compound, symmetry, system, theory, B0 [GPa], experimental value
CaPd2P2 (calcium palladium phosphide), I4/mmm, -, PET-OMAD-S (machine-learned potential), 120, -
Pt-Cu-Al compound PtCuAl3, P3m1, -, SevenNet-0 (machine-learned potential), 125, -
C15 ZrV2, -, -, PET-MAD-S 1.6 (machine-learned potential), 107, bulk modulus 135.1 GPa (resonant ultrasound spectroscopy)
rock-salt potassium fluoride, -, -, DFT-PBE, 30, "bulk modulus 30.5 GPa (NaCl structure, 298 K, adiabatic)"
Cu (copper), Fm-3m, at 6 GPa, DFT-PBEsol, 195, Cu (Fm-3m) at ambient pressure: bulk modulus 137 GPa
CuTlSe2, I-42d, -, DFT-PBEsol, 56, -
CaPd2Si2 (calcium palladium silicide), I4/mmm, -, DFT-PBEsol, 118, -
c-boron nitride, -, -, DFT-PBEsol, 386, "bulk modulus 395 GPa (zinc blende, single crystal, 295 K, x-ray diffraction in diamond anvil cell)"
CsCl-type AuZn, -, -, DFT-PBEsol, 143, "bulk modulus 131.5 GPa (single crystal, from measured elastic constants)"
rock-salt rubidium chloride, -, -, DFT-PBE, 14, "bulk modulus 15.6 GPa (NaCl structure, 298 K, adiabatic)"
cubic zinc monosulfide, -, -0.8% (001) biaxial strain, DFT-PBEsol, 82, "unstrained ZnS (zincblende, F-43m): bulk modulus 77.6 GPa"
Heusler TiCu2In, -, -, DFT (LDA), 152, -
hexagonal lanthanum oxysulphide, -, -, DFT-PBEsol, 108, -
fcc Ca, Fm-3m, -, DFT-PBEsol, 18, bulk modulus 18.4 GPa (quoted experiment)
ordered In0.25Ga0.5Al0.25As, P-42m, -, DFT-PBEsol, 66, -
Mg3CdTe4, P-43m, -, DFT-PBEsol, 38, -
MoGeSi, I4mm, -, PET-OMAD-S (machine-learned potential), 186, -
Rh-Ir-Al compound RhIrAl2, P4/mmm, -, MACE-MPA-0 (machine-learned potential), 231, -
ordered Cs0.5Rb0.5Br, P4/mmm, -, DFT-PBEsol, 13, -
xenotime yttrium(III) phosphate, -, -, DFT-PBEsol, 147, "bulk modulus 132 GPa (zircon, ultrasound)"
InAlO3, R3m, -2.4% biaxial strain in the (0001) plane, DFT-PBEsol, 222, -
delafossite CuScO2, R-3m, -, BLYP, 124, -
bcc elemental potassium, -, -, DFT-PBEsol, 4, "bulk modulus 3.1 GPa (bcc, 298 K)"
cubic aluminum monophosphide, -, +2.4% uniaxial deformation along [001], DFT-PBEsol, 84, unstrained AlP (F-43m): bulk modulus 95 GPa